Simulation summary

Ta$_2$S$_5$ in C2/m, No. 12 | HSE06 | calculated lowest direct band-gap energy E$_{dir}$ 0.666 eV
Cu$_3$LiO$_2$ in R-3m, No. 166 | LDA | calculated lowest direct band-gap energy E$_{dir}$ 1.341 eV
Cd3ZnSe4 in Pm, +2.4% uniaxial strain along [100], other dimensions held | LDA | calculated lowest direct band-gap energy E$_{dir}$ 0.381 eV
NbTaNa$_2$O$_6$ in R3, No. 146 | RPBE | calculated lowest direct band-gap energy E$_{dir}$ 2.547 eV
InGaP2 in P-4m2, on the lattice of InGaAs2 | PBE0 | calculated lowest direct band-gap energy E$_{dir}$ 1.627 eV; vs experimental value: unstrained Ga0.5In0.5P (alloy, F-43m): band gap = 1.9 eV (298 K, direct, disordered, lattice-matched to GaAs, spectroscopic ellipsometry)
BaTiO$_3$ (barium titanium oxide) in Amm2, No. 38 | HSE03 | calculated lowest direct band-gap energy E$_{dir}$ 4.074 eV; vs experimental value: BaTiO3 (tetragonal, P4mm): smallest direct gap = 3.13 eV (single crystal, 298 K, from k^2 extrapolation, optical absorption edge)
GeSi$_3$ in Pmn2$_1$, No. 31, biaxially strained by +1.5% in the (001) plane | GW (G0W0 from PBE) (remark: doubtful: the step to a band edge, which was taken from another method's bands, may not hold here) | calculated lowest direct band-gap energy E$_{dir}$ 0.842 eV
HfZrO$_4$ (hafnium zirconate) in Pmn2$_1$, No. 31 | PBE | calculated lowest direct band-gap energy E$_{dir}$ 3.752 eV
SnGeSe2 in R-3m | PBEsol+SOC (remark: doubtful: the gap is so narrow that the bands may be crossed or inverted) | calculated lowest direct band-gap energy E$_{dir}$ 0.167 eV
AuCu5Br6 in P3m1 | PBE | calculated lowest direct band-gap energy E$_{dir}$ 0.169 eV
Sn3Si2GeSe12 in P2, at 2.5 GPa | HSE06@PBE | calculated lowest direct band-gap energy E$_{dir}$ 1.549 eV
Sr3ZrSn2O9 in P-3m1 | PBE | calculated lowest direct band-gap energy E$_{dir}$ 3.086 eV
Cd$_3$S$_2$Te in P3m1, No. 156, biaxially strained by -2% in the (0001) plane | HSE06 | calculated lowest direct band-gap energy E$_{dir}$ 0.436 eV
K2CuAs in Cmcm, at 3 GPa | PBEsol0 | calculated lowest direct band-gap energy E$_{dir}$ 2.674 eV
Ge2As2Te5 in P-3m1, +3% biaxial strain in the (0001) plane | LDA (remark: doubtful: the gap is so narrow that the bands may be crossed or inverted) | calculated lowest direct band-gap energy E$_{dir}$ 0.285 eV
Ge$_2$SSe in P2$_1$/m, No. 11 | GW (G0W0 from PBE) | calculated lowest direct band-gap energy E$_{dir}$ 1.416 eV; vs experimental value: Ge2SSe (alloy, Pnma): smallest direct gap = 1.38 eV (polarised absorption and photoreflectance)
BaPbTi2O6 in P4/mmm, on the lattice of BaPbHf2O6 | HSE06 | calculated lowest direct band-gap energy E$_{dir}$ 2.861 eV
TiPbBaO$_4$ in I4mm, No. 107 | LDA+U | calculated lowest direct band-gap energy E$_{dir}$ 2.308 eV
SnPbAg$_2$Te$_4$ in I-4, No. 82, (001) biaxial strain, ε$_∥$ = +1.6%, ε$_⊥$ = 0 | r²SCAN | calculated lowest direct band-gap energy E$_{dir}$ 0.820 eV
Bi$_2$Te$_3$ (dibismuth tritelluride), two-dimensional (2D) nanosheet | HSE06 | calculated lowest direct band-gap energy E$_{dir}$ 1.718 eV
ZnGe$_2$ZrO$_5$ in P3m1, No. 156 | PBE | calculated lowest direct band-gap energy E$_{dir}$ 0.480 eV
B2PSb in P3m1 | RPBE | calculated lowest direct band-gap energy E$_{dir}$ 1.081 eV
NbLaPb$_2$O$_6$ in C2/m, No. 12 | HSE06@PBE | calculated lowest direct band-gap energy E$_{dir}$ 3.196 eV
MoW$_3$O$_{12}$ in P4, No. 75, biaxially strained by -2% in the (100) plane | PBE0@PBE | calculated lowest direct band-gap energy E$_{dir}$ 3.035 eV
TaAlCa$_2$O$_6$ in P4/mmm, No. 123 | PBE | calculated lowest direct band-gap energy E$_{dir}$ 2.413 eV
InCu$_2$LaO$_4$ in C2/m, No. 12, biaxially strained by +1% in the (001) plane | PBE | calculated lowest direct band-gap energy E$_{dir}$ 1.083 eV
anatase-type zirconium oxide | TASK | calculated lowest direct band-gap energy E$_{dir}$ 5.405 eV; vs experimental value: ZrO2 (monoclinic, P21/c): smallest direct gap = 5.3 eV (electron energy loss spectroscopy)
Cs2KBiCl6 in Fm-3m | HSE06 | calculated lowest direct band-gap energy E$_{dir}$ 5.004 eV; vs experimental value: optical gap = 3.35 eV (powder, diffuse reflectance)
InBAlN$_3$ in P2$_1$, No. 4 | HSE06 | calculated lowest direct band-gap energy E$_{dir}$ 3.794 eV
CdS (cadmium(II) sulfide) in P6$_3$/mmc, No. 194 | HSE06@PBE | calculated lowest direct band-gap energy E$_{dir}$ 1.409 eV; vs experimental value: CdS (P63mc): band gap = 2.42 eV
ZrHfS$_4$, two-dimensional (2D) nanosheet, uniaxial ε = +2.4% along the shortest lattice translation | HSE06@PBE | calculated lowest direct band-gap energy E$_{dir}$ 2.171 eV
NaLiY2Te4 in Cm | r²SCAN | calculated lowest direct band-gap energy E$_{dir}$ 1.399 eV